- Re5BC2 (P3m1, trigonal): r2SCAN meta-GGA heat of formation -0.1 eV atom⁻¹
- BaTiO3 (Cmc21, orthorhombic): r2SCAN meta-GGA cell volume per atom 13 Å^3/atom; vs expt.: BaTiO3 (R3m): volume 12.85 Å³/atom (diffraction)
- NaBaBi (P-62m): DFT (PBE) calculated smallest direct gap 0.31 eV
- La2Rh5Te3 (P-4m2, tetragonal): r2SCAN meta-GGA cell volume per atom 21 Å^3/atom
- Sc4Ni7Si6 (Im-3m, cubic): r2SCAN meta-GGA mass density 5.46 g/cm^3, energy relative to competing phases 53 meV atom⁻¹, atomization energy per atom 5.28 eV atom⁻¹, density of states at the Fermi energy 0.69 per eV per atom
- Tl2InBr3 (Cmcm), gap: HSE06, wavelength: 490, thickness: 500: r2SCAN+rVV10 with independent particles and HSE06's gap, where absorption reaches 1 per μm absorption onset (α = 1 μm⁻¹) 2.36 eV
- MnVReO7 (R3, rhombohedral): r2SCAN meta-GGA mass density 3.63 g/cm^3, energy relative to competing phases 67 meV atom⁻¹, atomization energy per atom 5.58 eV atom⁻¹
- NaTcO(PO4) (Pnma, orthorhombic): r2SCAN meta-GGA calculated smallest direct gap 1.56 eV
- Cs3RbBiH (Cmc21, orthorhombic): r2SCAN+rVV10 heat of formation -0.4 eV atom⁻¹
- Tl3TaS4 (I-43m, cubic): HSE06 with spin-orbit coupling minimum direct gap minus fundamental gap from HSE06 with spin-orbit coupling 0.19 eV, Eg(HSE06) − Eg(HSE06+SOC) 0.53 eV
- Ni3TeO6 (R3, rhombohedral): r2SCANh cell volume per atom 10 Å^3/atom; vs expt.: volume 10.34 Å³/atom (diffraction)
- SrAlSnH (P3m1): HSE06 with spin-orbit coupling minimum direct gap minus fundamental gap from HSE06 with spin-orbit coupling 0.77 eV, Eg(HSE06) − Eg(HSE06+SOC) 0.15 eV
- EuF2 (P63mc): r2SCAN meta-GGA maximum local magnetic moment 6.74 μB, magnetisation μ0M 1.70 T, lowest energy among non-FM spin configurations, referenced to FM 4 meV per magnetic atom
- LiF5 (R3m, rhombohedral): DFT (PBE) cell volume per atom 15 Å^3/atom
- CsCr2F6 (Imma, orthorhombic): r2SCAN+U+rVV10 cell volume per atom 16 Å^3/atom
- Ba2CuTaO6 (Fm-3m, cubic): DFT (PBE) maximum local magnetic moment 0.78 μB, magnetisation μ0M 0.00 T, lowest energy among non-FM spin configurations, referenced to FM -133 meV per magnetic atom